Cd4As2Br3 (Pa-3) (on the r2SCAN+rVV10 structure) was studied in HSE06 hybrid DFT, where its calculated minimum direct band gap equals 1.89 eV.

Within HSE06+D3, Na2In2SiS6 (No. 9) is found to have a calculated minimum direct band gap of 3.50 eV. In experiments on it, the band gap is 3.27 eV (monoclinic).

Within HSE06 hybrid DFT, antifluorite Mg2Ge is found to have a calculated minimum direct band gap of 1.70 eV. In the lab, it shows a smallest direct gap of 1.64 eV (antifluorite, E0 transition at k = 0, tentative assignment, electroreflectance).

trigonal SbI3 (cell and ions relaxed in r2SCAN+rVV10) was studied in evGW0, where its calculated minimum direct band gap equals 3.12 eV. In experiments on it, the band gap is 2.3 eV.

calcium ferrite-type SrIn2O4 was studied in HSE06+D3, where its calculated minimum direct band gap equals 3.74 eV. When SrIn2O4 (Pnma) is measured, the band gap is 3.8 eV (orthorhombic, powder, UV-vis diffuse reflectance).

Within HSE06 hybrid DFT, ZrCl4 (No. 13) is found to have a calculated minimum direct band gap of 5.14 eV.

Within r2SCAN, corrected for spin-orbit coupling, beta-Bi2Mo2O9 is found to have a calculated minimum direct band gap of 2.83 eV. As measured, it has an optical gap of 2.7 eV (direct transition assumed, diffuse reflectance Tauc plot).

xenotime ErPO4 was studied in B3LYP (remark: 4f levels left out), where its calculated minimum direct band gap equals 8.23 eV.

B3 BeSe (r2SCAN-optimized structure) was studied in HISS, where its calculated minimum direct band gap equals 5.95 eV. Experiment gives it a smallest direct gap of 5.5 eV (zincblende, direct gap at zone centre).

cubic Dy2O3 (r2SCAN-optimized structure) was studied in CAM-B3LYP (remark: 4f levels left out), where its calculated minimum direct band gap equals 8.63 eV. In the lab, Dy2O3 (Ia-3) shows a band gap of 5.0 eV.

willemite-type Zn2GeO4 (r2SCAN-optimized structure) was studied in G0W0@r2SCAN, where its calculated minimum direct band gap equals 4.88 eV. In experiments on Zn2GeO4 (R-3), the band gap is 4.6 eV (willemite).

PbFCl-type SrClF was studied in AM05, where its calculated minimum direct band gap equals 5.87 eV.